Calculated properties

When AuS in C2/m, No. 12 is calculated with r2SCAN with the gap of HSE06, with independent particles, the 193 nm k value of the film is 1.81 and the Re(ñ) of the film at 193 nm is 2.39. When Mg4Pt3H4 in I4/mmm, No. 139 (spin-orbit: if heavy) is calculated with Eliashberg theory (on r2SCAN's linear response, with PBEsol's spin-orbit correction), the isotropic Eliashberg Tc (r2SCAN, SOC-corrected where applicable) is 0.2 K, the anisotropic Eliashberg Tc (r2SCAN, with any spin-orbit correction) is 0.4 K, the electron-phonon interaction constant λ is 0.38, the logarithmically averaged phonon energy ħω_log is 19.7 meV, the r2SCAN electronic specific heat coefficient γ, including any spin-orbit correction is 7.92 mJ/(mol K²) and the defect-free London length λL calculated with r2SCAN, including the spin-orbit correction if any is 47 nm. We ran r2SCAN meta-GGA on Li3BC2 in C2/m, No. 12 and found that its volume per atom is 9.6 Å³/atom. When the (100) surface of Sc3Zn3O in Fd-3m, No. 227 is calculated with r2SCAN meta-GGA, the surface energy per unit area is 1.65 J/m2. When ZnPdO3 in R3c, No. 161 (start: r²SCAN, carriers: electrons) is calculated with G₀W₀@r2SCAN, the smallest principal electron effective mass (G₀W₀) is 0.98 mₑ, the largest principal electron effective mass (G₀W₀) is 2.10 mₑ, the assured G0W0 electron DOS effective mass is 2.96 mₑ, the G0W0 Fermi surface complexity factor for electrons is 3.9 and the assured Nv*K* for electrons from one-shot GW is 3.9. Experimentally, (SF3)(BF4) (phase not stated) has a formation enthalpy of -2025 kJ/mol (298 K). When (SF3)(BF4) in P6_3mc, No. 186 is calculated with HSE06+D3, the ΔEf is -2.29 eV atom⁻¹. We ran r2SCAN+U on Ag2Ni3(TeO6)(TeO3) in P1 and found that its site magnetic moment (max.) is 1.71 μB, its net magnetization is 0.00 T and its energy of the lowest non-ferromagnetic order relative to the ferromagnetic state is -5.2 meV per magnetic atom. We ran ensemble Monte Carlo (on r2SCAN's valleys corrected by HSE06, with an input set by hand) on Al2TeSe4 in I4/m, No. 87 (bands: hse06, direction: fastest, kelvin: 300, field: 100, length: 50, deformation: 0.5) (remark: with an input chosen by hand, with couplings borrowed from higher states) and found that its peak drift velocity vp of electrons is 0.62 10⁷ cm/s, its field strength at which the electron drift velocity rises to 90% of its maximum is 250 kV/cm, its electron drift velocity under an applied field of 100 kV/cm is 0.29 10⁷ cm/s, its average carrier energy for electrons under a 100 kV/cm applied field is 0.049 eV, its transient electron drift velocity averaged over the initial 50 nm at 100 kV/cm is 0.28 10⁷ cm/s and its electron drift mobility in the field direction from Monte Carlo simulation is 33 cm2/V·s. When NaCaN4 in I41/amd is calculated with r2SCAN meta-GGA, the density is 2.57 g/cm³, the energy above the lowest-energy combination of other phases is 44 meV per atom, the cohesive energy Ec is 4.07 eV atom⁻¹ and the N(EF) is 0.34 per eV per atom. When the (211) surface of Ir3Ga3Ge4 in Im-3m, No. 229 is calculated with r2SCAN meta-GGA, the vacuum work function is 4.53 eV. When MgPo in R-3m, No. 166 (temperature: 300) is calculated with r2SCAN+rVV10, the lattice thermal conductivity along the most conductive direction at 300 K (BTE, r2SCAN) is 1.86 W/(m K), the isotropic average of the lattice thermal conductivity tensor at 300 K without isotopic disorder (phonon Boltzmann equation, r2SCAN meta-GGA) is 1.67 W/(m K), the Γ_4ph/Γ_total of heat-carrying phonons at 300 K (r2SCAN, BTE) is 13.9 %, the phonon mean-free-path at a normalised accumulated thermal conductivity of 0.5 at 300 K (Peierls–Boltzmann equation, r²SCAN) is 13.8 nm, the r2SCAN-BTE κl ∥ a at 300 K is 1.57 W/(m K) and the phonon thermal conductivity along b at 300 K from r²SCAN Boltzmann transport calculations is 1.57 W/(m K). We ran Boltzmann equation in the hybrid HSE06 on Ba2CuTeO6 in Cmc2_1, No. 36 (temperature: 300) and found that its average frequency-normalised phonon broadening at 300 K at the HSE06 level is 3.0 % and its relative coherence contribution to the lattice thermal conductivity at 300 K (BTE, HSE06) is 16.02 %. When B2 ScPt is calculated with GGA-PBEsol, the G-modulus is 45 GPa and the modulus of elasticity is 122 GPa. We ran HSE06 with spin-orbit coupling on (NH4)2PbBiTe2F3 in R3m, No. 160 and found that its proportion of conduction band edge spin polarization along one axis, HSE06 hybrid functional is 50 %, its CBM spin splitting (HSE06) is 177 meV, its HSE06+SOC band gap is 0.69 eV, its VB-edge spin splitting Δv from HSE06 is 173 meV, its linear spin-splitting coefficient at the conduction band minimum (HSE06) is 2.12 eV Å and its overall single-axis fraction of the CBM spin texture (HSE06) is 50 %. When Li2Sn2Te3 in R-3m, No. 166 is calculated with r2SCAN+rVV10, the G-modulus is 22 GPa and the modulus of elasticity is 56 GPa. We ran r2SCAN+rVV10 on CoBiSb2 in Immm, No. 71 and found that its density is 8.85 g/cm³, its energy above the lowest-energy combination of other phases is 58 meV per atom and its cohesive energy Ec is 3.33 eV atom⁻¹. When Co7As in P-6m2, No. 187 is calculated with r2SCAN meta-GGA, the calculated band gap Eg is 0.00 eV. We ran HSE06 hybrid DFT on ScOF in P2_1/m, No. 11 (temperature: 300) and found that its lattice thermal conductivity along the c axis at 300 K (BTE, HSE06) is 9.96 W/(m K). When NbNS in R-3m is calculated with r2SCAN with the gap of HSE06, with independent particles, the max. principal RI (λ = 1550 nm) is 3.71. When Zn2Ru5Te12 in Pmn2_1, No. 31 is calculated with r2SCAN+rVV10, the magnetic moment is 0.00 μB per atom. We ran r2SCAN+rVV10 on K3SbSe3 in P213 and found that its density is 3.45 g/cm³, its energy above the lowest-energy combination of other phases is -93 meV per atom and its cohesive energy Ec is 3.08 eV atom⁻¹. We ran HSE06 hybrid DFT on CuSbTeSe in P3m1, No. 156 and found that its magnetic moment is 0.00 μB per atom. We ran r2SCAN meta-GGA on Tl2Ti2O7 in Fd-3m, No. 227 and found that its volume per atom is 11.8 Å³/atom. We ran r2SCAN meta-GGA on ScMgCuAu in F-43m, No. 216 and found that its ρ(300 K) for 8 nm × 8 nm wire from r2SCAN is 21.5 μΩ cm. We ran r2SCAN meta-GGA on Ba3SrSc2Ta2O12 in P21/m and found that its εs is 44.1. When BaCu3AuTe2 in P4/nmm, No. 129 is calculated with GGA-PBEsol, the magnetic moment is 0.00 μB per atom. We ran r2SCAN+rVV10 on the (11-21) surface of YRu3B2 in P6/mmm, No. 191 and found that its surface energy per unit area is 2.57 J/m2. In experiments on PbMoO4 (I41/a), the volume is 14.88 Å³/atom (diffraction). When PbMoO4 in P2_1/c, No. 14 is calculated with r2SCAN meta-GGA, the volume per atom is 13.9 Å³/atom. We ran r2SCAN+D4 on Pt3AsTe in R-3m, No. 166 and found that its bulk elastic modulus is 79 GPa. When Ba3BiC3H3TeIF6 in P3, No. 143 (no spin) is calculated with rev-vdW-DF2, the volume per atom is 18.7 Å³/atom. When LiNbO3 in P6_3, No. 173 is calculated with HSE06 hybrid DFT, the magnetic moment is 0.00 μB per atom. We ran G₀W₀@r2SCAN, with spin-orbit coupling where it matters, averaged at 300 K, over all directions on chalcopyrite ZnSiSb2 (start: r²SCAN, carriers: holes) and found that its average effective mass of holes in one-shot GW is 0.29 mₑ.